DFT results

formula  symmetry  system  functional  result  experimental value
orthorhombic TeO2  Pbca  -  HSE06+D3  calculated E_gap 3.4 eV  optical gap 3.7 eV (optical absorption)
wolframite-type FeNbO4  -  (11-1) face  r2SCAN+U  specific surface energy 1.0 J/m^2  -
tetragonal Ta5W4B2  P4/mbm  (001) face  r2SCAN  specific surface energy 3.4 J/m^2  -
orthorhombic BaMg2BiSb  Pnma  (011) face  r2SCAN  specific surface energy 0.6 J/m^2  -
CaOs2O6  P-31m  (0001) surface  r2SCAN  IP 5.8 eV  -
cubic Li2RhAs  F-43m  -  PBEsol  net magnetic moment μ 0.0 μB per atom  -
monoclinic Au2SbAsTe2  Cc  -  r2SCAN+rVV10  incompressibility 38 GPa  -
tetragonal CuCo2O4  I4_1/amd  -  r2SCAN+U with the gap of HSE06, with independent particles  film extinction coefficient at 248 nm 1.19; film n at 248 nm 3.11  -
Ti3BeB5  Pmma  -  r2SCAN  crystal density 4.27 g/cm3; E_coh 6.36 eV per atom; DOS(E_F) 0.195 per eV per atom  -
sulvanite-type Cu3TaTe4  -  temperature: 300  Boltzmann equation in PET-MAD, on a structure that the potential relaxed and DFT didn't  mean phonon thermal conductivity κ_ph at 300 K from the Peierls-Boltzmann equation with a learned interatomic potential 5.79 W m⁻¹ K⁻¹; κ_ph at 300 K along the most thermally conductive direction, from the BTE using a machine learning potential (MLP) 5.79 W m⁻¹ K⁻¹; κ_L along the lowest-κ direction at 300 K (MLIP, BTE) 5.79 W m⁻¹ K⁻¹; highest-to-lowest directional ratio of lattice thermal conductivity κ_l at 300 K obtained by solving the BTE with a machine learning potential (MLP) 1.00; average lattice thermal conductivity without isotope scattering at 300 K from the Boltzmann transport equation with a machine-learned interatomic potential 5.87 W m⁻¹ K⁻¹; MLIP-BTE average phonon linewidth normalized by frequency at 300 K 1.33 %  -
monoclinic AgAl2Ge2As5  C2  temperature: 300, grain: 50  r2SCAN  κ_L along c at 300 K (r2SCAN-BTE) 8.22 W m⁻¹ K⁻¹; κ_L/κ_L,bulk for a grain size of 50 nm (r2SCAN, 300 K) 30 %  -
ThCr2Si2-type TlCo2S2  -  (001) face  r2SCAN  specific surface energy 0.2 J/m^2  -
4H-AlN  -  temperature: 300  Boltzmann equation in r2SCAN  Tr(κ_L)/3 (r2SCAN, T = 300 K) 240.0 W m⁻¹ K⁻¹; minimum principal component of κ_ph(300 K) from the BTE at the r²SCAN level 207.27 W m⁻¹ K⁻¹; lattice thermal conductivity anisotropy ratio κ_max/κ_min at 300 K (BTE, r2SCAN) 1.24; average frequency-normalised phonon linewidth at 300 K (Boltzmann transport, r2SCAN) 0.20 %; off-diagonal share of the lattice thermal conductivity at 300 K from r2SCAN Boltzmann transport 0.00 %  AlN (wurtzite, P63mc): thermal conductivity 2.85 W/(cm K), or 285 W/(m K) (300 K, highest measured value)
trigonal Sc6AlB8O3  P-3m1  (0001) face  r2SCAN  workfunction 4.7 eV  -
tetragonal CdIn2SiAs4  I-42m  -  r2SCAN+rVV10  crystal density 5.38 g/cm3; decomposition energy ΔE_d (compound minus competing phases) 4 meV atom⁻¹; E_coh 3.23 eV per atom  -
trigonal Ba9La2Ti12O36  P3m1  -  r2SCAN  net magnetic moment μ 0.0 μB per atom  -
trigonal AsSe2  P-3m1  -  rev-vdW-DF2  net magnetic moment μ 0.0 μB per atom  -
PHF4  P212121  -  r2SCAN+rVV10  crystal density 2.52 g/cm3; decomposition energy ΔE_d (compound minus competing phases) 28 meV atom⁻¹; E_coh 3.85 eV per atom  -
trigonal Sr2LaY2Se4I2  P-3m1  -  r2SCAN+rVV10  heat of formation -2.1 eV per atom  -
rhombohedral Ag3Au3Ge10P12  R3m  temperature: 300  r2SCAN+rVV10  κ_L along c at 300 K (r2SCAN-BTE) 0.70 W m⁻¹ K⁻¹  -
tetragonal La2ThO  P4/nmm  -  r2SCAN+rVV10  net magnetic moment μ 0.2 μB per atom  -
GeMoN2S  P3m1  -  HSE06  heat of formation -0.4 eV per atom  -
BiCu3S4  Pmn21  -  r2SCAN  shear modulus 16 GPa; E-modulus 46 GPa  -
CoZn3  I4/mmm  -  r2SCAN  crystal density 8.37 g/cm3; E_coh 2.31 eV per atom; DOS(E_F) 0.136 per eV per atom  -